Simulation summary

| crystal | space group | theory | volume [Å³ per atom] | experimental value |
|---|---|---|---|---|
| tetragonal Ca$_{3}$AgZn$_{2}$ | P4/mmm, tetragonal | r2SCAN meta-GGA | 25 | - |
| CoF2 | Pbcn | r²SCAN+U | 12 | CoF2 (P42/mnm): volume = 11.68 Å³/atom (diffraction) |
| NaOs2Br8 | P-1 | r²SCAN+rVV10 | 28 | - |
| monoclinic MgIn$_{4}$Sn | C2/c, monoclinic | r2SCAN meta-GGA | 26 | - |
| monoclinic Ti$_{5}$Bi$_{2}$ | C2/m, monoclinic | r2SCAN meta-GGA | 19 | - |
| K2CrF6 | P63mc | r²SCAN+U | 14 | - |
| monoclinic ZnIn$_{4}$Ga$_{3}$ | C2/m, monoclinic | r2SCAN meta-GGA | 22 | - |
| tetragonal Sc$_{4}$OsCd$_{3}$ | P4/mmm, tetragonal | r2SCAN meta-GGA | 20 | - |
| rhombohedral K$_{3}$Y$_{3}$TiSe$_{8}$ | R$\bar{3}$m, rhombohedral | r²SCAN+rVV10 | 29 | - |
| NH4CuCl3 | P-4m2 | r²SCAN+U | 13 | - |
| tetragonal CaNi$_{4}$Au$_{8}$ | I4/mmm, tetragonal | r2SCAN meta-GGA | 16 | - |
| triclinic CsPuHCl$_{6}$ | P1, triclinic | r²SCAN+U | 33 | - |